Computed values

We ran DFT-PBEsol on the (100) surface of monoclinic scandium yttrium oxide (ScYO₃) (space group C2/m, monoclinic) (5.8 Å film) and found that its electron affinity is 1.95 eV.
When a 2D sheet of aluminum nitride is calculated with revPBE, the electron affinity is 2.23 eV.
We ran DFT-PBE on a 2D sheet of ordered InAlSe₁.₅Te₁.₅ (remark: doubtful) and found that its electron affinity is 5.10 eV.
We ran DFT-PBE on the (112̄0) surface of trigonal barium magnesium phosphide (BaMg₂P₂) (space group P3̄m1, trigonal) (8.8 Å film) and found that its electron affinity is 2.55 eV.
When monoclinic ordered Hf₀.₅Zr₀.₅O₂(001) (space group P2₁/m, monoclinic) (7.1 Å film) is calculated with RPBE (remark: doubtful: the cells may differ in a second way, such as a distortion that only some of them made, so their differences needn't come from the stated change), the electron affinity is 1.88 eV.
We ran DFT (LDA) on the (010) surface of monoclinic tantalum vanadium oxide (TaVO₅) (space group P2₁/m, monoclinic) (5.6 Å film) and found that its electron affinity is 5.21 eV.
When the (11-20) surface of Sn2SiGe3 (space group P3m1) (4.2 Å film, hydrogen-capped) is calculated with rev-vdW-DF2, the electron affinity is 3.29 eV.
We ran DFT-PBE on the (11-20) surface of CdHg2S3 (space group P3m1) (4.2 Å film) and found that its electron affinity is 4.26 eV.
When the (112̄0) surface of trigonal sodium copper chloride (NaCuCl₂) (space group P3m1, trigonal) (8.1 Å film) is calculated with DFT-HSE06, the electron affinity is 2.15 eV.
We ran HSE03 on a neutral S monovacancy in a sheet of ordered InSe₀.₅S₀.₅ (36-atom cell) and found that its electron affinity is 4.64 eV.
We ran PBE0@PBE on the (11-20) surface of MgZnO2 (space group R-3m) (7.6 Å film) and found that its electron affinity is 3.24 eV.
When a sheet of Zn2PBr (space group R3m) (2 layers) is calculated with DFT-r2SCAN, the electron affinity is 3.76 eV.
We ran DFT-PBE on monoclinic GeSi₂N₄(010) (space group P2₁/m, monoclinic) (5.9 Å film) and found that its electron affinity is 4.33 eV.
In the lab, ZrO2 (phase not stated) shows an electron affinity of 2.07 eV. We ran DFT-PBEsol on t-zirconium dioxide(100) (7.2 Å film) and found that its electron affinity is 2.46 eV.
When the (101̄0) surface of hexagonal aluminum vanadium carbide (AlVC₂) (space group P6₃mc, hexagonal) (5.7 Å film) is calculated with DFT (LDA), the electron affinity is 5.07 eV.
When a 2D sheet of monoclinic hafnium trisulfide (space group P2₁/m, monoclinic) (2 layers) is calculated with DFT (LDA), the electron affinity is 5.10 eV.
When a 2D sheet of orthorhombic tantalum selenide (Ta₂Se₅) (space group Pmmn, orthorhombic) (1 layer) is calculated with r²SCAN+rVV10, the electron affinity is 5.37 eV.
When a thin (112̄0)-oriented layer of lanthanum copper oxide (LaCuO₂) (about 8 Å thick, with In for the outermost La) is calculated with revTPSS, the electron affinity is 3.60 eV.
When a 2D sheet of rhombohedral gallium(II) telluride (space group R3m, rhombohedral) (1 layer) is calculated with rev-vdW-DF2, the electron affinity is 4.04 eV.
We ran DFT-r2SCAN on rhombohedral sodium lanthanum oxide(112̄0) (space group R3̄m, rhombohedral) (7.2 Å film) and found that its electron affinity is 0.93 eV.
We ran DFT (LDA) on trigonal Ga₃PAsSb(112̄0) (space group P3m1, trigonal) (4.1 Å film) and found that its electron affinity is 4.02 eV.
When the (010) surface of orthorhombic cadmium manganese sulfide (Cd₂MnS₃) (space group Imm2, orthorhombic) (6.0 Å film) is calculated with DFT-PBE, the electron affinity is 4.01 eV.
Measurements on InSe (layered, R3m) find an electron affinity of 4.45 eV (few layers). When a 2D sheet of rhombohedral indium monoselenide (space group R3m, rhombohedral) (1 layer) is calculated with DFT-r2SCAN, the electron affinity is 4.20 eV.
When PbSe (Fm-3m) is measured, the electron affinity is 4.2 eV. When rocksalt lead(II) selenide(110) (13.2 Å film) is calculated with DFT-HSE06, the electron affinity is 3.58 eV.
We ran HSE06@PBE on a thin (0001)-oriented layer of silicon nitride (about 7 Å thick) and found that its electron affinity is 3.32 eV.
When GaN (wurtzite, P63mc) is measured, the electron affinity is 4.1 eV (298 K). When the (110) surface of zinc-blende GaN (space group F-43m) (9.6 Å film) is calculated with DFT-r2SCAN, the electron affinity is 4.20 eV.
We ran DFT (LDA) on rhombohedral BeGeAs₂(112̄0) (space group R3m, rhombohedral) (7.6 Å film) and found that its electron affinity is 4.97 eV.
We ran DFT-PBEsol on the (110) surface of LaOBiTe2 (space group P4/nmm) (4.2 Å film) (remark: doubtful: the cells may differ in a second way, such as a distortion that only some of them made, so their differences needn't come from the stated change) and found that its electron affinity is 4.13 eV.
We ran vdW-DF-cx on a sheet of W2Se3Te (space group C2/m) (1 layer) (remark: doubtful) and found that its electron affinity is 3.87 eV.
When ilmenite-type potassium metaantimonate(101̄1) (18.2 Å film) is calculated with DFT-r2SCAN, the electron affinity is 1.81 eV.
We ran DFT-r2SCAN on half-Heusler NiScSb(110) (10.7 Å film) and found that its electron affinity is 3.82 eV.
When the (101̄0) surface of rhombohedral magnesium calcium oxide (MgCaO₂) (space group R3̄m, rhombohedral) (3.7 Å film) is calculated with DFT-PBE, the electron affinity is 1.17 eV.